Calculated properties

Q: What does PBE0@PBE give for RbLaF4 (R-3m) (+1.6% biaxial strain in the (0001) plane) (remark: doubtful: the result may have an error that comes from the set-up or the analysis)?
A: The calculated band gap Eg is 11.60 eV.

Task: estimate the DFT-LDA result for calcite-type gallium borate (R-3c) (-3% biaxial strain in the (0001) plane).
Answer: calculated band gap Eg 4.04 eV

Q: What does optB88-vdW give for CuPt-type AgPt?
A: The N(E) within ~0.2 eV of EF is 0.413 states/eV per atom and the mean carrier speed at the Fermi energy is 8.312 10⁵ m/s.

Q: What does DFT (PBEsol) give for PtCo3Si4 (R3)?
A: The N(E) within ~0.2 eV of EF is 0.441 states/eV per atom.

Q: What does PBE+D3(BJ) give for SnSi4C5 (P3m1) (+1% biaxial strain in the (11-20) plane)?
A: The calculated band gap Eg is 0.54 eV.

Task: estimate the SevenNet-l3i5 (machine-learned potential) result for In2Ga2As3Sb (Cm).
Answer: Voigt–Reuss–Hill shear modulus 21.81 GPa, VRH-averaged elastic modulus E 56.83 GPa, Poisson's ratio (Hill) 0.302, Vickers hardness HV from an empirical formula 3.294 GPa, polycrystalline longitudinal sound velocity 3.821 km/s and speed of sound (shear waves, polycrystal) 2.033 km/s

Task: estimate the DFT (PBEsol) result for LaB2O4Cl (P-1) (at 4 GPa).
Answer: unit cell dimension a 4.190 Å, b-axis length 6.518 Å, cell parameter along the c axis 7.848 Å, volumetric mass density 4.274 g/cm^3, ⟨dNN⟩ 1.649 Å and minimum first-shell distance around La 2.375 Å
In the lab, LaB2O4Cl (P-1) shows a = 4.235, b = 6.622, c = 8.193 Å (diffraction, on the paper's own axes).

Q: What does DFT (PBEsol) give for hexagonal manganese telluride (-2% biaxial strain in the (0001) plane)?
A: The mean carrier speed at the Fermi energy is 3.297 10⁵ m/s and the largest on-site spin moment is 3.971 μB.
In the lab, unstrained MnTe (hexagonal NiAs type, P63/mmc) shows an ordered moment of 4.8 μB (for Mn, neutron diffraction).

Q: What does MACE-MPA-0 (machine-learned potential) give for Al2NP (P-4m2)?
A: The Voigt–Reuss–Hill shear modulus is 52.54 GPa, the VRH-averaged elastic modulus E is 138.4 GPa, the stiffness matrix element C11 is 180.9 GPa, the stiffness matrix element C12 is 79.03 GPa, the stiffness matrix element C13 is 111.4 GPa and the stiffness matrix element C33 is 178.4 GPa.

Task: estimate the DFT (PBEsol) result for AlGaInSb3 (P3m1) (+2% uniaxial strain along [1-100], other dimensions held).
Answer: total energy per atom referenced to zero strain 2.767 meV atom⁻¹ and stress along the uniaxial loading direction (positive for tension) 1.612 GPa

Task: estimate the DFT-LDA result for Ba3SrTa2O9 (P-3m1).
Answer: V/N 14.9 Å3/atom
In experiments on Ba3SrTa2O9 (P63/mmc), the volume is 16.34 Å³/atom (diffraction).

Task: estimate the PBE+D3 result for rocksalt lanthanum phosphide (+2.4% shear strain between [110] and [001]) (remark: doubtful).
Answer: N(E) within ~0.2 eV of EF 0.095 states/eV per atom